1. orthorhombic CsCoAlF₆ (space group Imma): PBE+U max. atomic spin moment ms 2.810 μB
2. hexagonal TaNbN₂ (space group P6̄), biaxial ε∥ = -0.5%, (0001) plane: PBE (remark: doubtful) N(E) within ~0.4 eV of EF 0.138 states/eV per atom
3. trigonal BaCd₂P₂ (space group P3̄m1), biaxial ε∥ = +0.5%, (112̄0) plane: PBE0 computed bandgap 1.86 eV [expt.: unstrained BaCd2P2 (P-3m1): band gap 1.51 eV (extrapolated with Varshni's formula, for 0 K, by photoluminescence)]
4. orthorhombic InAuO (space group Cmme): LDA N(E) within ~0.4 eV of EF 0.145 states/eV per atom
5. Sr2ScTaO6 (space group Amm2), +3.6% shear strain between [001] and [100]: PBEsol (remark: doubtful: the cell may not be fully relaxed) average electron effective mass 0.44 m_e
6. TaTiPd2Si4 (space group Pm), at 2.5 GPa: r²SCAN N(E) within ~0.2 eV of EF 0.328 states/eV per atom
7. monoclinic LuScTa₂Se₈ (space group Cm), biaxial ε∥ = +1.5%, (010) plane: PBE longest Se bond length in the first coordination shell 2.912 Å, strain along the (010) plane normal -0.922 %
8. monoclinic ZnMnS₂ (space group Cm): PBEsol enthalpy of formation -0.66 eV per atom
9. cubic Li₈S₃O (space group Pm3̄m), biaxial ε∥ = +1.5%, (001) plane: PBEsol average electron effective mass 0.46 m_e
10. WMoSe₄, two-dimensional (2D) nanosheet: MACE-MPA-0 (machine-learned potential) lowest optical-branch frequency at the BZ center (negative for an imaginary mode) 103.7 cm-1
11. orthorhombic TaMoIrAg (space group Pmm2): rSCAN computed bandgap 0.00 eV
12. hcp Ag (space group P63/mmc): PBE lowest optical-branch frequency at the BZ center (negative for an imaginary mode) 63.64 cm-1